DFT results

[N12] uranium trisilicide (Pm-3m, No. 221): computed band-gap energy = 0.0 eV [observed: band gap 0 eV (a metal, no gap)]
[HSE06] Ca6ZnGa(100) (I4/mmm, No. 139), 5.2 Å thick layer: computed band-gap energy = 0.0 eV
[PBEsol] SrCu2O2 (I41/amd): computed band-gap energy = 1.7 eV [observed: band gap 3.2 eV (p-type)]
[HSE12s] Ag2Cu5 (I4/mmm, No. 139): computed band-gap energy = 0.0 eV
[HSE06] Pb10Mg2Te3Se6S3 (I4/mmm, No. 139): computed band-gap energy = 0.6 eV
[HSE06] Rh5Ni4(001) (I4/mmm, No. 139), 3.6 Å thick layer: computed band-gap energy = 0.0 eV
[HSE06] YNiAu(001) (P21/c, No. 14), 3.4 Å thick layer: computed band-gap energy = 0.0 eV
[HSE06] BaZn2Ga5 (Immm, No. 71): computed band-gap energy = 0.0 eV
[GW (G₀W₀@r²SCAN)] PbB2Se4(100) (I422, No. 97), 7.4 Å thick layer: computed band-gap energy = 2.8 eV
[r²SCAN+SOC] Sc2Te (I4/mmm, No. 139): computed band-gap energy = 0.0 eV
[r²SCAN+SOC] ZrRuAl(10-10) (P-62m, No. 189), 8.4 Å thick layer: computed band-gap energy = 0.0 eV
[r²SCAN+rVV10] MgSc3In2 (P4/mmm), (110) surface, 7.5 Å film: computed band-gap energy = 0.0 eV
[PBEsol] Ni8Sn2Sb (Immm, No. 71): computed band-gap energy = 0.0 eV
[GW (G₀W₀@r²SCAN)] In3GaAl4As8 (Pm, No. 6): computed band-gap energy = 1.5 eV
[PBEsol] RbK5P2(11-20) (P3m1, No. 156), 8.5 Å thick layer: computed band-gap energy = 0.0 eV
[HSE06] YPd5Al2(100) (I4/mmm, No. 139), 8.2 Å thick layer: computed band-gap energy = 0.0 eV
[HSE06] Sc3HfCu2(110) (P4/mmm, No. 123), 6.8 Å thick layer: computed band-gap energy = 0.0 eV
[LDA] TiNbVIr (F-43m), (110) surface, 13.1 Å film: computed band-gap energy = 0.0 eV
[HSE12s] SrPd4Si2(001) (P42/mnm, No. 136), 7.5 Å thick layer: computed band-gap energy = 0.0 eV
[HSE06] Li3Ba3SbBi2 (P-62m, No. 189): computed band-gap energy = 1.2 eV
[HSE06] TaMoCo5Al (Amm2, No. 38): computed band-gap energy = 0.0 eV
[PBEsol] Pt2PdNi3(11-20) (P3m1, No. 156), 6.7 Å thick layer: computed band-gap energy = 0.0 eV
[HISS] In2Al3P2As3(100) (C2, No. 5), 4.5 Å thick layer: computed band-gap energy = 0.7 eV
[PBEsol] Cs2BaCd2Te4(010) (C2/m, No. 12), 4.7 Å thick layer: computed band-gap energy = 2.0 eV
[HSE06] Fe2RuSn3 (Imma, No. 74): computed band-gap energy = 0.0 eV
[vdW-DF3-opt2] Ta2Ge (I4/mcm, No. 140): computed band-gap energy = 0.0 eV [observed: Ta2Ge (phase not stated): band gap 0 eV (a metal, no gap)]
[r2SCAN] CaNiAl, (010) film, about 8 Å thick (on the ordered crystal's own axes), with Pt for the outermost Ni: computed band-gap energy = 0.0 eV
[HSE12s] CsYSnCl6 (P312), (11-20) surface, 7.2 Å film: computed band-gap energy = 4.9 eV
[vdW-DF2] Sc3BC3 (P4/mmm, No. 123): computed band-gap energy = 0.0 eV
[AM05] MnAl (I41/amd), (101) surface, 6.6 Å film: computed band-gap energy = 0.0 eV
[HSE06] AuCu8, (101) surface slab, approximately 10 Å thick, {311} in cubic notation, with silver replacing the outermost copper: computed band-gap energy = 0.0 eV
[MS1] Ta3V3Si2 (R32, No. 155): computed band-gap energy = 0.0 eV